Task: estimate the PBE+D3 result for Heusler Pd2SnTi.
Answer: lattice constant a 6.384 Å
Measurements on it find a = 6.335 Å (cubic MnCu2Al-type full Heusler, 300 K, powder XRD).